First-principles data

crystal; symmetry; system; theory; remark; result; experimental value
rhombohedral Hg₂AsI; R3m; (11-20) surface plane, 8.9 Å thick film; LDA; -; "mean distance to the nearest neighbour 2.567 Å; distance between the film's outermost nuclei 7.348 Å; shortest distance between two atoms 2.460 Å"; -
monoclinic In₂SeS; Cm; sheet, 2L; HSE06@PBE; -; computed smallest direct gap 1.896 eV; -
tetragonal InGaBi₂; P-4m2; (001) surface plane, 4.8 Å thick film; vdW-DF-cx; -; work function 4.73 eV; -
monoclinic CrPSe₄; C2/m; sheet, 2L; HSE06; -; largest spin moment on one atom 3.159 μB; -
monoclinic Ga₁₀Sb₇PAs₂; Pm; -; PET-MAD-S 1.6 (machine-learned potential); -; formation energy -0.27 eV per atom; -
monoclinic Ga₆P₃SbAs₂; Pm; -; MACE-MPA-0 (machine-learned potential); -; bulk modulus 68 GPa; -
monoclinic HfSSe; Cm; sheet, 2L; PBE+D3(BJ); -; electron affinity 5.08 eV; -
trigonal WCoAl; P3₁12; (0001) surface plane, 8.5 Å thick film; r2SCAN; doubtful: it includes the strain energy of another functional's geometry; surface energy 1.86 J/m²; -
RuSe2; Pa-3; (001) surface, 5.9 Å film; r2SCAN; -; ionization potential 5.00 eV; -
anti-rutile Ti₂N; -; (100) surface plane, 12.4 Å thick film; WC; doubtful: it includes the strain energy of another functional's geometry; surface energy 3.29 J/m²; -
InGaAsSb; P3m1; -; PBEsol; -; formation energy -0.07 eV per atom; -
trigonal Mg₂Zn₂S₃Se; P3m1; -; HSE06+D3(BJ)-ATM; -; "computed widest gap near the Fermi level 3.018 eV; computed gap between filled and empty levels 3.018 eV"; -
tetragonal W₃MoO₁₂; P4; neutral W vacancy defect (site 3 of 3), 32-atom cell, μi = μi(pure element); PBEsol; doubtful: it includes the strain energy of another functional's geometry; formation energy 17.09 eV; -
rhombohedral GeSe; -; -; HSE06@PBE; -; "computed widest gap near the Fermi level 0.729 eV; computed gap between filled and empty levels 0.729 eV"; GeSe (Pnma): band gap = 1.0 eV (single crystal, optical absorption)
orthorhombic TiNbB₄; Immm; -; r2SCAN; -; density of states within about 0.4 eV of the Fermi level 0.230 states/eV per atom; -
monoclinic GeSi₂C₂Sn; Cm; (010) surface plane, 3.4 Å thick film; r2SCAN; -; computed band gap 1.56 eV; -